Al4FeIr2 [P4/mmm] / BLYP (remark: doubtful: it includes the strain energy of another functional's geometry) / E − E(I4/mmm ordering): -17.48 meV per atom
CuS [P63mc] / HSE (remark: doubtful: it includes the strain energy of another functional's geometry) / energy difference ΔE with respect to the C2/m phase: 39.18 meV per atom
TiVPtS6 [Cm], -1% biaxial strain in the (010) plane / r2SCAN+D3(BJ) / maximum local spin moment: 1.188 Bohr magnetons / strain energy per atom: 1.390 meV per atom / average in-plane stress (tensile positive): -1.069 GPa
As2BaGeO8 [C2/m], +1.6% (001) biaxial strain / HSE / optical absorption threshold at 10 per micron: 6.079 eV / 589 nm reflectivity: 7.435 % / refractive index at 589 nm: 1.750 / extinction coefficient k at 589 nm: 0.000 / refractive index at 193 nm: 2.096 / extinction coefficient k at 193 nm: 0.243
LiYbCu2P2 [P-3m1] / r²SCAN / formation energy per atom: -0.83 eV atom⁻¹
CNNbZr [Pmma] / r²SCAN / 589 nm reflectivity: 42.15 % / refractive index at 589 nm: 2.374 / extinction coefficient k at 589 nm: 2.243 / refractive index at 193 nm: 2.345 / extinction coefficient k at 193 nm: 2.296
C5H4Br2OS2 [C2/c], at 2 GPa / rVV10 / atomic volume: 13.3 Å³/atom [experiment: C5H4Br2OS2 (C2/c) at ambient pressure: volume = 15.00 Å³/atom (100 K, diffraction)]
ordered In0.8Ga0.2P [R-3m] / BLYP / calculated E_gap: 0.00 eV [experiment: In0.8Ga0.2P (alloy, F-43m): band gap = 1.54 eV (single crystal, 300 K, direct, absorption)]
Co2Cu2Ni3 [R3m] / EAM (force field) / isotropic shear modulus μ (Hill approximation): 70.60 GPa / Young's modulus (Voigt–Reuss–Hill average): 183.9 GPa / C11: 279.2 GPa / C12: 109.4 GPa / C13: 83.02 GPa / C33: 286.5 GPa
CeInZn [P63/mmc] / HSE (remark: doubtful: the run may have ended in a false, metastable or unconverged electronic or spin state) / electronic density of states near the Fermi level (within about 0.2 eV): 0.568 states/eV per atom / near-E_F spin polarization: 25.12 % / maximum local spin moment: 1.112 Bohr magnetons
Ba3FeSn2O9 [P-3m1], -1.6% uniaxial strain along [11-20] / optPBE-vdW / magnetic moment per atom: 0.27 Bohr magnetons per atom
CdCoLa2Mg [P4/mmm] / SCAN / electronic density of states near the Fermi level (within about 0.2 eV): 0.816 states/eV per atom
CsSnBiBr6 [P312] / HSE / calculated min. direct gap: 3.376 eV
Ca7Bi3O2 [I4/mmm] / r2SCAN+D3(BJ) / electronic density of states near the Fermi level (within about 0.4 eV): 0.388 states/eV per atom
HHfITe [R3m], strained +2.25% in shear between [1-100] and [0001] / HSE06+D3 (remark: doubtful) / CBM effective mass: 0.48 mₑ
ordered Sr1.5Ca1.5Ge5 [C2] / HSE / calculated E_gap: 0.00 eV